| crystal | symmetry | system | experiment | theory | remark | result |
|---|---|---|---|---|---|---|
| CdGePSb | R3m | - | - | GGA-PBEsol | - | minimum optical phonon frequency ω_min at the Γ point (imaginary modes negative) 26.74 cm-1 |
| W3MoS4Se4 | Pmm2 | +2% biaxial strain in the (010) plane | - | PET-OMat-S+D3(BJ) (machine-learned potential) | - | average volume per atom 19.3 Å3/atom |
| W2TiReS8 | P3m1 | - | - | PBE+D3(BJ) | - | net magnetic moment μ 0.03 μB/atom |
| CdSn3O4 | - | 2D slab | - | GGA-PBEsol | - | conduction-band effective mass 2.51 m_e |
| Nb2O5 | P2_1/m | - | Nb2O5 (phase not stated): band gap 3.49 eV (approximate) | HSE06@PBE | - | calculated band gap 4.58 eV |
| CaH2 | P4_2/mnm | - | CaH2 (Pnma): volume 12.25 Å³/atom (150 K, diffraction) | PET-MAD-S 1.6 (machine-learned potential) | - | average volume per atom 15.7 Å3/atom |
| TiSiC2 | P3m1 | - | - | MACE-MPA-0 (machine-learned potential) | - | E_form -0.13 eV atom⁻¹ |
| ordered PbGe0.5Si2.5 | Cm | -1% uniaxial strain along [010] | - | GGA-PBE | - | N(E) within ~0.2 eV of E_F 0.089 states/eV per atom |
| β-AgBiSe2 | - | +3% uniaxial strain along [0001] | - | GGA-PBE | - | average strain perpendicular to the loading direction -0.945 % |
| orthorhombic CuSe | - | -1.6% biaxial strain in the (001) plane | - | GGA-PBE | - | N(E) within ~0.4 eV of E_F 0.324 states/eV per atom |
| ordered Sn0.5Ge0.5S2 | P3m1 | - | - | r2SCAN meta-GGA | - | calculated smallest direct gap 1.218 eV |
| ordered In0.5Ga0.5Sb | R-3m | - | - | vdW-DF-cx | - | E_form 0.01 eV atom⁻¹ |
| In4Ga2P3As3 | Cm | - | - | r2SCAN meta-GGA | - | directional harmonic mean hole mass ⟨1/m_h*⟩⁻¹ 0.119 m_e |
| ZnSO4 | F-43m | - | ZnSO4 (Pnma): formation enthalpy -978.55 kJ/mol (298 K) | GGA-PBE | - | E_form -1.37 eV atom⁻¹ |
| Ga2Al2N3P | Pm | - | - | GGA-PBEsol | - | E_form -0.74 eV atom⁻¹ |
| Th2SbN2 | I4/mmm | - | - | CHGNet 0.3.0 (machine-learned potential) | - | minimum optical phonon frequency ω_min at the Γ point (imaginary modes negative) 57.95 cm-1 |
| W2Re | Fmmm | +2% biaxial strain in the (001) plane | - | SevenNet-l3i5 (machine-learned potential) | - | strain energy per atom 18.84 meV per atom; direction-averaged in-plane stress σ_ip (positive for tension) 9.013 GPa |
| Ga2AlP3 | I-4m2 | +1% biaxial strain in the (110) plane | - | GGA-PBEsol | - | strain energy per atom 1.579 meV per atom; direction-averaged in-plane stress σ_ip (positive for tension) 1.316 GPa |
| BaPbTi2O6 | P4/mmm | - | - | GGA-PBEsol | - | E_form -2.83 eV atom⁻¹ |
| 1T-SnSe2 | P-3m1 | at 1 GPa | - | PBE+D3(BJ) | - | minimum optical phonon frequency ω_min at the Γ point (imaginary modes negative) 129.5 cm-1 |
| RbZn4As3 | P4/mmm | - | - | PET-OMat-S (machine-learned potential) | without LO-TO splitting | top zone-centre optical mode 212 cm-1 |
| AgF | Pm-3m | -2% biaxial strain in the (001) plane | - | GGA-PBE | - | strain energy per atom 3.733 meV per atom; direction-averaged in-plane stress σ_ip (positive for tension) -1.855 GPa |
| WPt3 | I4/mmm | -2.25% biaxial strain in the (001) plane, other dimensions held | - | GGA-PBE | - | minimum optical phonon frequency ω_min at the Γ point (imaginary modes negative) 119.2 cm-1 |
| TiCrS3 | R3c | - | - | DFT-LDA | - | net magnetic moment μ 0.40 μB/atom |
| 1T-TiSe2 | P-3m1 | at 2 GPa | TiSe2 (1T, P-3m1) at ambient pressure: a = 3.54, c = 6.01 Å; TiSe2 (hexagonal, P-3m1) at ambient pressure: density 5.26 g/cm³ | PBE+D3(BJ) | - | a 3.446 angstrom; c lattice constant 5.742 angstrom; density 5.788 g/cm3; nearest-neighbor distance averaged over all atoms 2.528 angstrom; shortest Ti–neighbor distance in the first coordination shell 2.528 angstrom; longest center-to-vertex distance in the Ti coordination polyhedron 2.528 angstrom |
| PbZn4Se5 | R3m | - | - | LAK | - | calculated smallest direct gap 1.511 eV |
| TiO2 | P3_121 | on the lattice of GeO2 | unstrained TiO2 (rutile, P42/mnm): static permittivity 104 (ceramic, microwave frequency) | DFT-LDA | - | static dielectric constant κ 10.0 |
| ordered PtS0.5Te0.5 | - | 2D slab | - | DFT-LDA | - | a 3.723 angstrom; nearest-neighbor distance averaged over all atoms 2.442 angstrom; height difference Δz between the highest and lowest atoms 3.864 angstrom |
| Hf2TiGeSi4 | Pm | +2.4% uniaxial strain along [010], other dimensions held | - | GGA-PBE | - | calculated band gap 0.00 eV |
| Ba5Ni2V3O14 | P-3m1 | - | - | PBE+U | - | average volume per atom 15.0 Å3/atom |
| BeHgZn2Te4 | Pm | +4.5% biaxial strain in the (001) plane, other dimensions held | - | MACE-MPA-0 (machine-learned potential) | - | strain energy per atom 36.13 meV per atom; direction-averaged in-plane stress σ_ip (positive for tension) 3.885 GPa |
| LaNiCdSi | Cmmm | - | - | SevenNet-0 (machine-learned potential) | - | minimum optical phonon frequency ω_min at the Γ point (imaginary modes negative) 62.20 cm-1 |